Computed values

At the DFT-PBEsol level, the TiCo(110) surface (Pm-3m) (8.3 Å thick film) shows an average nearest-neighbor distance of 2.448 Å, a film thickness t from the outermost nuclear positions of 6.341 Å and a minimum nearest-neighbour distance of 2.343 Å.
According to DFT-PBEsol, Pd3PtS4 (Fmmm) has a bulk modulus B of 122 GPa.
At the MACE-MPA-0 (machine-learned potential) level, the Cd2As3I(001) surface (C2/c) (7.8 Å thick film) shows a specific surface energy of 0.41 J m⁻².
According to DFT-PBE, a neutral Si antisite on the C site (site 3 of 4) in C2Si (P3m1) (24-atom supercell under -1.2% (0001) biaxial strain ({111} of the parent cubic lattice)) has a maximum host-atom displacement of 0.343 Å.
At the PET-OMAD-S+D3(BJ) (machine-learned potential) level, a free-standing 2D crystal of ordered In0.5Ga0.5S (R3m) (N = 2 layers) shows a cleavage energy of 0.48 J m⁻².
According to DFT-PBEsol, a neutral B interstitial in hcp Ir (P63/mmc) (36-atom cell) has a maximum host-atom displacement of 0.129 Å.
At the PET-MAD-S 1.6 (machine-learned potential) level, the WC-type TaC(11-20) surface (P-6m2) (9.1 Å thick film) shows a specific surface energy of 2.78 J m⁻². Measurements on TaC (phase not stated) find a mean surface energy of 1.29 J/m² (1373 K).
At the rigid-ion Morse (force field) level, alpha-quartz GeO2 shows a volume of 16.6 Å³/atom. Experiment gives it a volume of 13.53 Å³/atom (diffraction).
According to PW91, the L12 Ni3Fe(111) surface (8.1 Å thick film) has a DOS within ~0.2 eV of E_F of 0.820 states/eV per atom and a maximum local spin moment of 2.900 μ_B.
According to PBE0, a Zn dopant on an In site in GaInO3 (R32) (substituted fraction x = 1/8) has a total spin moment per cell of 1 μ_B and a maximum local spin moment of 0.120 μ_B.
According to PET-OMAD-S (machine-learned potential), the ordered Ga0.5Al0.5P0.5As0.5(11-20) surface (P3m1) (3.9 Å thick film) has a specific surface energy of 0.68 J m⁻².
According to PET-OMat-S+D3(BJ) (machine-learned potential), InAl3AsSb3 (R3m) has an elastic modulus C44 of 22.96 GPa, a Poisson's ratio (Voigt–Reuss–Hill average) of 0.290 and an empirically estimated Vickers hardness of 3.841 GPa.